{"compound": "Cs₂Na₂OIBr", "space_group": "I4mm, #107", "method": "DFT-HSE06", "calculated smallest direct gap [eV]": 2.785}
{"compound": "MgCdSi₂P₄", "space_group": "I4̄, #82", "method": "PET-OMat-S (machine-learned potential)", "energy of formation [eV/atom]": -0.33}
{"compound": "MoCu₂", "space_group": "I4/mmm, #139", "method": "optB88-vdW", "energy of formation [eV/atom]": 0.17}
{"compound": "TiIrSi2", "space_group": "Pmc21", "method": "MS2", "density of states within about 0.2 eV of the Fermi level [states/eV per atom]": 0.577}
{"compound": "Sc₉Ni₂Pd", "space_group": "Immm, #71", "method": "BEEF-vdW", "density of states within about 0.4 eV of the Fermi level [states/eV per atom]": 1.131, "energy of mixing from Sc3Ni and Sc3Pd in the Immm structure [meV/atom]": 4.323}
{"compound": "VPtAl₂", "space_group": "P4/mmm, #123", "method": "PET-OMAD-S (machine-learned potential)", "shear modulus (Hill average) [GPa]": 73.25, "Young's modulus (Hill average) [GPa]": 191.7, "elastic constant C11 [GPa]": 254.4, "elastic constant C12 [GPa]": 115.9, "elastic constant C13 [GPa]": 134.8, "elastic constant C33 [GPa]": 222.4}
{"compound": "MnCo₂Pd", "space_group": "P4mm, #99", "system": "pressurized to 9 GPa", "method": "AM05", "net moment [μB/atom]": 1.78}
{"compound": "Zr₂Ag₃", "space_group": "I4/mmm, #139", "method": "rev-vdW-DF2", "volume [Å³/atom]": 19.2}
{"compound": "RbGaSbH", "space_group": "P3m1, #156", "method": "DFT (LDA)", "energy of formation [eV/atom]": -0.39}
{"compound": "SrZnCdF6", "space_group": "P312", "method": "SOGGA", "static permittivity": 8.2}
{"compound": "gallium nitride", "space_group": "Cmc2₁, #36", "method": "DFT (LDA)", "volume [Å³/atom]": 11.5, "experiment": "GaN (P63mc): volume 11.52 Å³/atom (diffraction)"}
{"compound": "TaRu₅", "space_group": "P6̄2m, #189", "method": "DFT-HSE06", "calculated band gap [eV]": 0.00}
{"compound": "K₃Cu₂AgC₆", "space_group": "C2/m, #12", "method": "DFT-r2SCAN", "mean electron mass [m_e]": 0.53}
{"compound": "Mo", "space_group": "P6/mmm", "method": "MS2", "density of states within about 0.2 eV of the Fermi level [states/eV per atom]": 1.320, "mean Fermi velocity [10⁵ m/s]": 4.054}
{"compound": "Na₂LiO₃", "space_group": "Cm, #8", "method": "DFT-PBEsol", "volume [Å³/atom]": 12.6}
{"compound": "AgIn5Te8", "space_group": "P-42m", "method": "DFT-PBEsol", "energy of formation [eV/atom]": -0.25, "experiment": "formation enthalpy -0.375 eV per atom (at 298 K, by electromotive force measurements)"}
{"compound": "NaCaLaBr₆", "space_group": "P3, #143", "method": "DFT (LDA)", "calculated smallest direct gap [eV]": 3.146}
{"compound": "BaSrAg₂Zn₂", "space_group": "P3̄m1, #164", "method": "WC", "remark": "doubtful", "density of states within about 0.2 eV of the Fermi level [states/eV per atom]": 0.612}
{"compound": "Mo₄IrRh₃", "space_group": "I4/mmm, #139", "method": "PET-OMAD-S (machine-learned potential)", "shear modulus (Hill average) [GPa]": 147.8, "Young's modulus (Hill average) [GPa]": 374.8, "highest zone-centre vibration of the computed cell [cm⁻¹]": 221.8, "energy of mixing from MoIr and MoRh in the P4/mmm structure [meV/atom]": -3.941, "Poisson's ratio (Hill average)": 0.267, "longitudinal speed of sound in a polycrystal [km/s]": 6.025}
{"compound": "Ta₂WRu", "space_group": "Fm3̄m, #225", "method": "DFT-r2SCAN", "energy of formation [eV/atom]": -0.32}
{"compound": "Rb₃AuSeS", "space_group": "R3c, #161", "method": "DFT-PBEsol", "volume [Å³/atom]": 36.3}
{"compound": "ZrNi2Ge", "space_group": "P63/mmc", "method": "DFT-r2SCAN", "phonon-limited resistivity at 300 K [μΩ cm]": 34.6}
{"compound": "TiV₅Al₂C₄", "space_group": "P3m1, #156", "method": "DFT-PBEsol", "elastic constant C33 [GPa]": 361.8, "elastic constant C44 [GPa]": 165.7, "Poisson's ratio (Hill average)": 0.193, "longitudinal speed of sound in a polycrystal [km/s]": 8.993, "transverse speed of sound in a polycrystal [km/s]": 5.549, "elastic Debye temperature [K]": 819.9}
{"compound": "TiTa₂Ge₆", "space_group": "C222, #21", "method": "optPBE-vdW", "energy of formation [eV/atom]": -0.23}
{"compound": "silver(I) oxide", "space_group": "Pnma, #62", "method": "MACE-MPA-0 (machine-learned potential)", "volume [Å³/atom]": 14.8, "experiment": "Ag2O (Pn-3m): volume 17.50 Å³/atom (diffraction)"}
{"compound": "SrCaHg₄", "space_group": "Cm, #8", "method": "r²SCAN-L", "remark": "doubtful: the reference from which the result counts may be unsound", "energy of mixing from CaHg2 and SrHg2 in the Imma structure [meV/atom]": 8.614}
{"compound": "YGaCO", "space_group": "R3̄m, #166", "system": "in the unit cell of ScGaCO", "method": "SevenNet-l3i5+D3(BJ) (machine-learned potential)", "remark": "without LO-TO splitting", "top optical phonon [cm-1]": 716}
{"compound": "LaRhF₆", "space_group": "R3̄, #148", "method": "DFT-PBEsol", "energy of formation [eV/atom]": -2.77}
{"compound": "MgHg2ZnTe4", "space_group": "P3m1", "system": "+1.12% shear strain between [11-20] and [0001]", "method": "GW (G0W0 from r²SCAN)", "calculated smallest direct gap [eV]": 0.844}
{"compound": "AlHf₄N₄", "space_group": "I4/m, #87", "system": "pressurized to 8 GPa", "method": "DFT-PBEsol", "volume [Å³/atom]": 11.7}
{"compound": "Hf2ScMn3Ge3", "space_group": "Amm2", "method": "DFT-r2SCAN", "energy of formation [eV/atom]": -0.65}
{"compound": "In₅Al₃P₄Sb₄", "space_group": "R3m, #160", "method": "PET-OMat-S (machine-learned potential)", "remark": "without LO-TO splitting", "top optical phonon [cm-1]": 423}